First-principles data

* LaAgKCsCl$_6$ (F$\bar{4}$3m): optB88-vdW (remark: doubtful) electron effective mass 0.97 electron masses
* TiHf$_3$O$_8$ (Pm$\bar{3}$m): MACE-MPA-0 (machine-learned potential) volume 10.5 Å³ per atom
* Al2AsSb (P3m1), +2% uniaxial strain along [1-100]: PBE+D3 hole mass (harmonic mean over directions) 0.229 m_e, energy relative to the unstrained cell 2.929 meV/atom, uniaxial stress, positive in tension 1.762 GPa
* AuHO$_2$, sheet, -1.5% uniaxial strain along a shortest lattice vector: DFT-LDA (remark: doubtful) electron affinity 4.87 eV
* Ti$_2$TaBa$_3$O$_9$ (P4/mmm), +1% biaxial strain in the (001) plane: DFT (PBEsol) volume 13.1 Å³ per atom
* Sn$_2$ZnO$_5$ (Cmcm): DFT (PBE) volume 13.7 Å³ per atom
* Bi$_2$SnTe$_4$, sheet: r2SCAN meta-GGA ionization energy 5.23 eV
* palmierite-type strontium orthovanadate, +2.4% uniaxial strain along [0001]: HSE06 hybrid DFT computed smallest direct gap 5.397 eV; vs experiment: unstrained Sr3V2O8 (rhombohedral, R-3m): optical gap = 3.85 eV (fundamental absorption boundary, optical absorption)
* Nb$_2$LiNaO$_6$ (R3), at 8 GPa: DFT (PBEsol) lattice constant a 5.222 Å, lattice constant c 13.54 Å, density 4.855 g/cm³, mean distance to the nearest neighbour 1.934 Å, shortest distance from Li to its first shell of neighbours 2.078 Å, change in volume -5.979 %
* 3R-molybdenum disulphide: GW (G0W0@PBE) computed band gap 1.11 eV
* InCuPd (P3m1): SevenNet-l3i5 (machine-learned potential) (remark: without LO-TO splitting) highest zone-center phonon 176 cm⁻¹
* tellurium-I: DFT (PBEsol) elastic constant C44 45.74 GPa, Poisson's ratio (Hill average) 0.234, longitudinal speed of sound in a polycrystal 3.195 km/s, transverse speed of sound in a polycrystal 1.883 km/s, elastic Debye temperature 195.5 K; vs experiment: C44 = 31 GPa, Poisson's ratio = 0.33 (hexagonal), longitudinal speed of sound = 2.61 km/s, transverse speed of sound = 1.41 km/s (polycrystal, 98% dense, ultrasonic pulse-echo), Debye temperature = 153 K (trigonal)
* TaLi$_2$SbO$_6$ (R$\bar{3}$): DFT (PBE) volume 10.8 Å³ per atom
* Zr$_2$PbBaO$_6$ (P4/mmm), -0.5% biaxial strain in the (001) plane: LAK computed band gap 3.80 eV
* Y3Sc4N7 (R-3m), R-3m order with 14% unlike pairs: DFT (PBE) density 5.011 g/cm³, mean distance to the nearest neighbour 2.338 Å, lattice constant a 3.317 Å, lattice constant c 56.82 Å
* NbZrPb$_2$O$_6$ (P4/mmm), +3% uniaxial strain along [001], other dimensions held: DFT (PBE) density of states within about 0.2 eV of the Fermi level 0.365 states/eV per atom, energy relative to the unstrained cell 10.24 meV/atom, uniaxial stress, positive in tension 7.602 GPa
* Fe2CoNi (P4/mmm): DFT (PBEsol) density of states within about 0.2 eV of the Fermi level 1.191 states/eV per atom, mean Fermi velocity 2.430 10⁵ m/s, spin polarisation near the Fermi level -75.61 %, largest spin moment on one atom 2.667 μB
* InScN$_2$ (R$\bar{3}$m), +2.4% biaxial strain in the (0001) plane: GW (G0W0@PBE) computed band gap 2.58 eV
* cubic STO (Pm$\bar{3}$m): HSE06 hybrid DFT computed band gap 3.32 eV; vs experiment: band gap = 3.2 eV (cubic perovskite)
* TaW$_7$ (C2/m): r2SCAN meta-GGA density 18.91 g/cm³, mean distance to the nearest neighbour 2.745 Å, lattice constant a 5.514 Å, lattice constant b 9.010 Å, β of the conventional cell 109.4 °, mean distance from the Ta site to its 8 nearest neighbours 2.763 Å
* titanium monosilicide (Cmmm), +2% biaxial strain in the (001) plane: DFT (PBE) longest distance from Ti to its first shell of neighbours 2.842 Å, strain normal to the (001) plane -1.564 %
* AlIn$_3$Sb$_2$P$_2$ (Amm2), on the lattice of In3AlAs2P2: r2SCANh computed smallest direct gap 1.042 eV
* NiInSn2 (P-6m2): r2SCAN meta-GGA formation energy -0.03 eV per atom
* Si$_4$GeC$_2$Sn (Pm), Pm order with 71% unlike pairs: GFN1-xTB (tight binding) volume 16.6 Å³ per atom